Simulation summary

At the MACE-MPA-0 (machine-learned potential) level, Zn₂SiO₄ (I4̄2m, tetragonal) (+0.5% uniaxial deformation along [001]) shows a volume of 12.9 Å³ per atom. When unstrained Zn2SiO4 (R-3) is measured, the volume is 12.52 Å³/atom (diffraction).
At the optB86b-vdW level, RbScC₂O₆ (R3̄, rhombohedral) shows a volume of 13.3 Å³ per atom.
According to PET-OMAD-S (machine-learned potential), zincblende MgSe (F4̄3m, cubic) (under biaxial strain of +2.4% in the (111) plane) has a volume of 26.8 Å³ per atom.
At the LDA level, B2AsN (P-4m2) (at 2 GPa) shows a volume of 9.2 Å³ per atom.
At the r²SCAN level, MgZn2Sb2 (P-3m1) shows a volume of 23.4 Å³ per atom.
At the PET-OMAD-S (machine-learned potential) level, Li₂ScAlO₄ (I4̄2m, tetragonal) shows a volume of 11.0 Å³ per atom.
According to LAK, Mg₂ScSn (P4/mmm, tetragonal) has a volume of 22.1 Å³ per atom.
At the PBEsol level, BaRh₂GaAs (I4mm, tetragonal) shows a volume of 20.4 Å³ per atom.
At the r2SCAN+rVV10 level, Hg₂STe (P4̄m2, tetragonal) (under biaxial strain of +2% in the (001) plane) shows a volume of 30.4 Å³ per atom.
At the PBEsol level, WZ InAs shows a volume of 28.2 Å³ per atom. In experiments on InAs (F-43m), the volume is 27.79 Å³/atom (diffraction).
At the r²SCAN level, MgScPtAu (F4̄3m, cubic) shows a volume of 17.5 Å³ per atom.
According to TM, Ba₃Al₂ (P3̄m1, trigonal) has a volume of 39.8 Å³ per atom.
According to PBEsol, Hf2ScN (P63/mmc) (+2.4% uniaxial strain along [11-20]) has a volume of 17.4 Å³ per atom.
At the LDA level, PtPd2In (P4/mmm) shows a volume of 15.3 Å³ per atom.
According to r²SCAN, CaPtBN (P4/nmm, tetragonal) has a volume of 13.6 Å³ per atom.
According to PBEsol, CsCaLaCl₆ (P312, trigonal) has a volume of 37.1 Å³ per atom.
At the rev-vdW-DF2 level, Pb₄CGe₃ (P4̄m2, tetragonal) shows a volume of 30.1 Å³ per atom.
According to MACE-MPA-0 (machine-learned potential), HfPdNiGa (F4̄3m, cubic) has a volume of 15.4 Å³ per atom.
According to PBEsol, antiperovskite Li₃TeH has a volume of 14.3 Å³ per atom.
At the r²SCAN level, Au₄PdSn₃ (Pmm2, orthorhombic) shows a volume of 21.7 Å³ per atom.
According to r²SCAN, Cu₄AlSn (F4̄3m, cubic) has a volume of 13.9 Å³ per atom.
At the PET-OMAD-S (machine-learned potential) level, TiAgAl (Immm, orthorhombic) shows a volume of 16.1 Å³ per atom.
According to r²SCAN, MnIrPtAu (Pmmm, orthorhombic) has a volume of 15.2 Å³ per atom.
At the HSE06 level, Sr6Mg3Zn2Cu (Cmmm) shows a volume of 33.3 Å³ per atom.